Simulation summary

Task: estimate the r2SCAN meta-GGA result for tetragonal AuPtTiZn [I-4m2, #119].
Answer: atomic volume 15.6 A^3/atom

Q: What does r2SCAN meta-GGA give for trigonal LiNaTe2Zn [P3m1, #156]?
A: The atomic volume is 26.3 A^3/atom.

Q: What does EAM (force field) give for tetragonal Al3Au4 [I4/mmm, #139] (remark: doubtful: it relaxed to a cell whose proportions differ from the given one's by over 8%)?
A: The atomic volume is 17.5 A^3/atom.

Q: What does BEEF-vdW give for TiNb2N3 [Cm]?
A: The atomic volume is 10.6 A^3/atom.

Task: estimate the DFT (PBEsol) result for SnGe4Se4Te [R3m] (+0.75% biaxial strain in the (0001) plane).
Answer: atomic volume 23.8 A^3/atom

Q: What does DFT (PBEsol) give for trigonal C3Mo3Ta2V [P3m1, #156]?
A: The atomic volume is 12.5 A^3/atom.

Task: estimate the r2SCAN meta-GGA result for Ca4Zn2SbAsBi2 [Cm].
Answer: atomic volume 27.6 A^3/atom

Q: What does rev-vdW-DF2 give for SnO2 [P-3m1]?
A: The atomic volume is 13.5 A^3/atom.
Experiment gives SnO2 (P42/mnm) a volume of 11.92 Å³/atom (diffraction).

Q: What does DFT (PBEsol) give for InMnVBr6 [P312]?
A: The atomic volume is 29.1 A^3/atom.

Q: What does HSE06 hybrid DFT give for orthorhombic Co6Ga2Sc3Ti [Immm, #71]?
A: The atomic volume is 13.2 A^3/atom.

Task: estimate the r2SCAN meta-GGA result for La2RuCu3 [R-3m].
Answer: atomic volume 18.0 A^3/atom

Task: estimate the DFT (PBEsol) result for orthorhombic AgGa2In [Pmm2, #25].
Answer: atomic volume 19.0 A^3/atom

Task: estimate the HSE06 hybrid DFT result for tetragonal AgMoNb2Ru4 [P4/mmm, #123].
Answer: atomic volume 15.1 A^3/atom

Task: estimate the vdW-DF-cx result for cubic AuBrLi2 [Fm-3m, #225].
Answer: atomic volume 18.8 A^3/atom

Task: estimate the rev-vdW-DF2 result for orthorhombic GeLuRu2Si [Fmm2, #42].
Answer: atomic volume 16.8 A^3/atom

Task: estimate the r2SCAN meta-GGA result for tetragonal AgAlCd2Te4 [I-42m, #121] (at 3 GPa).
Answer: atomic volume 31.0 A^3/atom